DFT results

* cuprous bromide-IV, +1.5% biaxial strain in the (001) plane: PBE+D3(BJ) (remark: doubtful: the cell may not be fully relaxed) low-frequency dielectric constant 11 [experiment: unstrained CuBr (F-43m): static permittivity 7.9 (300 K)]
* Mg₃Al₂N₄ [C2/c]: DFT (PBEsol) low-frequency dielectric constant 16
* Li5PS4Cl2 [Amm2]: DFT (PBEsol) low-frequency dielectric constant 11
* wurtzite gallium(III) nitride [P6₃mc]: DFT (PBEsol) low-frequency dielectric constant 10 [experiment: static permittivity 10 (300 K)]
* gallium(III) phosphide [R-3m], +2% biaxial strain in the (11-20) plane: r²SCAN+D4 low-frequency dielectric constant 13 [experiment: unstrained GaP (zincblende, F-43m): static permittivity 11.1 (300 K)]
* BZrN₂Cl [I-4m2]: DFT (PBEsol) low-frequency dielectric constant 19
* beryllia [P4₂/mnm], +2% biaxial strain in the (001) plane, other dimensions held: DFT (PBEsol) low-frequency dielectric constant 7 [experiment: unstrained BeO (P63mc): static permittivity 6.6 (microwave)]
* fluorite-type strontium chloride, +2% biaxial strain in the (001) plane: DFT (PBE) low-frequency dielectric constant 9 [experiment: unstrained SrCl2 (Fm-3m): static permittivity 9.19 (298 K)]
* w-aluminum nitride, +2.4% uniaxial strain along [11-20]: DFT (PBEsol) low-frequency dielectric constant 9 [experiment: unstrained AlN (hexagonal, P63mc): static permittivity 8.5]
* ordered AlAs₀.₅Sb₀.₅ [Pmn2₁], -1.5% uniaxial strain along [010]: DFT (PBEsol) (remark: doubtful) low-frequency dielectric constant 13
* α-quartz SiO2 [P3221], -3% biaxial strain in the (0001) plane: DFT (PBEsol) low-frequency dielectric constant 5 [experiment: unstrained SiO2 (quartz, P3121): static permittivity 4.5 (at 1.8 GHz)]
* SiC₃ [P-4m2], +4.5% biaxial strain in the (001) plane: DFT (LDA) low-frequency dielectric constant 9
* delafossite CuRhO2 [R-3m], +1.5% biaxial strain in the (0001) plane: DFT (PBEsol) (remark: doubtful) low-frequency dielectric constant 13
* ordered Sc₀.₅In₀.₂₅Al₀.₂₅N [Pmmm], at 10 GPa: DFT (PBEsol) (remark: doubtful) low-frequency dielectric constant 55
* Ba₂ZrSnO₆ [P4/mmm], at 12 GPa: DFT (PBE) low-frequency dielectric constant 23
* fluorite-type strontium fluoride, -0.5% biaxial strain in the (110) plane: DFT (PBEsol) low-frequency dielectric constant 7 [experiment: unstrained SrF2 (fluorite, Fm-3m): static permittivity 6.19 (80 K)]
* gallium(III) arsenide [F-43m], on the lattice of GaP: DFT (PBE) (remark: doubtful) low-frequency dielectric constant 14 [experiment: unstrained GaAs (zincblende, F-43m): static permittivity 13]
* ordered Hf₀.₂₅Ti₀.₇₅O₂ [P2]: DFT (PBE) low-frequency dielectric constant 69
* ordered Mg₀.₅Zn₀.₅SnO₃ [R3], at 2 GPa: DFT (PBEsol) low-frequency dielectric constant 12
* ceria (CeO2) [Fm-3m], +1.5% biaxial strain in the (111) plane, other dimensions held: DFT (PBEsol) low-frequency dielectric constant 32 [experiment: unstrained CeO2 (Fm-3m): static permittivity 26 (bulk)]
* thallium(I) hexafluorosilicate [Fm-3m], -2% biaxial strain in the (111) plane: DFT (PBEsol) (remark: doubtful) low-frequency dielectric constant 14
* Na2MoO4 [Fd-3m], +1% biaxial strain in the (001) plane: DFT (PBEsol) low-frequency dielectric constant 7 [experiment: unstrained Na2MoO4 (Fd-3m): static permittivity 4.1 (ceramic, microwave, 13.394 GHz)]
* hafnium orthosilicate [Cmmm], on the lattice of TiSiO4: DFT (PBEsol) low-frequency dielectric constant 17 [experiment: unstrained HfSiO4 (I41/amd): static permittivity 9.71 (powder, LCR meter at 1 MHz)]
* ordered Sc₀.₆In₀.₄N [R-3m]: DFT (PBE) low-frequency dielectric constant 51